Benchmark for Rb3NbO8 (I-42m)

Lattice constant a: expt.: 7.061 Å (single crystal, single-crystal X-ray diffraction) | calculated: DFT-PBE 7.182 Å; DFT-r2SCAN 7.099 Å; DFT-PBEsol 7.058 Å; DFT-HSE06 7.117 Å
Lattice constant c: expt.: 8.063 Å (single crystal, single-crystal X-ray diffraction) | calculated: DFT-PBEsol 7.947 Å; DFT-HSE06 8.177 Å; DFT-PBE 8.264 Å; DFT-r2SCAN 7.963 Å
Highest zone-center phonon (calculated without LO-TO splitting): expt.: 838 cm⁻¹ (powder, Raman) | calculated: r²SCANh 941 cm⁻¹; DFT-PBEsol 911.4 cm⁻¹; DFT-r2SCAN 910 cm⁻¹; DFT-PBE 881.9 cm⁻¹